DFT results

hexagonal ReB2 (P63/mmc)
functional: r2SCAN
shear-wave speed: 4.80 km s⁻¹
Debye temperature: 750 K
experimental value: Debye temperature 731 K (hexagonal ReB2 type, 295 K, from elastic constants, resonant ultrasound spectroscopy)

Sn₅Ba (P6/mmm)
functional: r2SCAN
shear-wave speed: 1.47 km s⁻¹
Debye temperature: 152 K
experimental value: Debye temperature 182.5 K (hexagonal, AlB2-derived variant, single crystal, calorimetric, relaxation heat capacity)

ferroselite (iron diselenide)
functional: r2SCAN
shear-wave speed: 3.77 km s⁻¹
Debye temperature: 484 K
experimental value: Debye temperature 366 K (calorimetric, low-temperature limit)

bcc elemental iron (Im3̄m)
functional: r2SCAN
shear-wave speed: 2.90 km s⁻¹
Debye temperature: 419 K
experimental value: transverse speed of sound 3.24 km/s (polycrystal, 295 K), Debye temperature 453 K (calorimetric, fit to whole heat capacity curve)

ytterbium hexaboride (Pm3̄m)
functional: r2SCAN
shear-wave speed: 3.96 km s⁻¹

AlB2-type magnesium diboride
functional: r2SCAN
shear-wave speed: 6.94 km s⁻¹
Debye temperature: 1046 K
experimental value: Debye temperature 1050 K (calorimetric, specific heat)

Cu₃Ba₂O₄Cl₂ (I4/mmm)
functional: r2SCAN
shear-wave speed: 2.39 km s⁻¹
Debye temperature: 274 K

full-Heusler SnHfNi₂ (Fm3̄m)
functional: r2SCAN
shear-wave speed: 2.23 km s⁻¹